| Formula | Symmetry | Case | Functional | Remark | Result | experiment |
|---|---|---|---|---|---|---|
| CsCl-type cesium auride | #221 | - | r2SCAN meta-GGA | - | ρ 7.02 g/cm3; energy relative to competing phases -26 meV/atom; atomisation energy per atom 2.41 eV/atom | density 7.065 g/cm³ (CsCl type) |
| (10-11) BaSr2Br6 surface | #162 | - | r2SCAN+rVV10 | about 0.6 eV more on a face of like energy | semi-local DFT electron affinity (EA) 2.30 eV; VBM depth below vacuum (semi-local functional) 7.38 eV | - |
| YCu6O8I | #225 | - | r2SCAN meta-GGA | - | average volume per atom 12.3 Å^3/atom | - |
| Co15GaB16 | Cm | (021) surface, no spin | r2SCAN meta-GGA | - | surface energy per unit area 1.92 J/m^2 | - |
| Zr4PdSi | P4/mcc | (112) surface | r2SCAN meta-GGA | - | surface energy per unit area 1.90 J/m^2 | - |
| germanium diarsenide | #55 | carriers: holes | HSE06 with spin-orbit coupling where it matters, at 300 K | - | hole density-of-states effective mass (HSE06) 0.92 m_0 | - |
| γ-brass Cu5Zn8 | - | - | r2SCAN+rVV10 | - | modulus of elasticity in shear 74 GPa; Young's modulus E 187 GPa | Cu5Zn8 (I-43m): Young's modulus 186.8 GPa (polycrystal, film, nanoindentation) |
| Ba2Lu(BO3)2Cl | #11 | - | HSE06 with spin-orbit coupling | - | theoretical band gap 5.89 eV | - |
| Hf16Mo16C31 | #160 | no spin | r2SCAN meta-GGA | - | E_form -0.50 eV/atom | - |
| barium metaniobate | #20 | - | HSE06 hybrid DFT | - | theoretical minimum vertical gap between the valence and conduction bands 4.64 eV; theoretical band gap in the presence of spin-orbit coupling 4.58 eV; ρ 5.60 g/cm3; energy relative to competing phases 9 meV/atom | band gap 3.77 eV (powder, diffuse reflectance), band gap 3.84 eV (powder, diffuse reflectance); BaNb2O6 (orthorhombic): density 5.44 g/cm³ (298 K) |
| (0 0 1) Tc3Fe13 surface | #38 | - | r2SCAN meta-GGA | - | surface energy per unit area 2.67 J/m^2 | - |
| V5O12 | #14 | element: V | PBEsol+U+V (U and V by linear response) | - | E_g (PBEsol+U+V) 2.75 eV | - |
| BaCo2Si2 | #139 | - | r2SCAN meta-GGA | - | ρ 5.54 g/cm3; energy relative to competing phases 24 meV/atom; atomisation energy per atom 4.57 eV/atom; Fermi-level density of states 0.29 per eV per atom | - |
| anhydrous carnotite (KUVO6) | - | - | r2SCAN meta-GGA | - | formation energy of a surface O vacancy 3.87 eV | - |
| (3 3 1) D03 Ta3W surface | #225 | - | r2SCAN+rVV10 | - | surface energy per unit area 3.35 J/m^2 | - |
| (0001) KGeIO6 surface | #149 | - | r2SCAN meta-GGA | - | VBM depth below vacuum 5.45 eV | - |
| Ti8N5 | #115 | - | r2SCAN meta-GGA | - | magnetic moment per atom 0.00 μB/atom | - |
| Ra4ZrRu3O12 | #166 | - | r2SCAN meta-GGA | - | max. atomic moment 1.13 μ_B; volume magnetization μ_0M 0.00 T; magnetic energy difference ΔE = E_other − E_FM (lowest-energy other order) -46 meV per magnetic atom | - |
| Pd2Sb3Se | #164 | - | r2SCAN+rVV10 | - | magnetic moment per atom 0.00 μB/atom | - |
| MnAl3 | #2 | - | r2SCAN meta-GGA | - | theoretical band gap 0.00 eV | MnAl3 (phase not stated): band gap 0 eV (metallic, no gap) |
| YHg | Pm-3m | (211) surface | r2SCAN+rVV10 | - | electron work function 3.50 eV | - |
| Rh2Hg2B | #63 | - | r2SCAN meta-GGA | - | average volume per atom 15.0 Å^3/atom | - |
| Ni3Ga7 | Im-3m | - | r2SCAN meta-GGA | - | average volume per atom 14.6 Å^3/atom | - |
| FeCoSi | #164 | elements: metals | r2SCAN meta-GGA | - | lowest energy change on exchanging the positions of two dissimilar atoms -0.03 eV | - |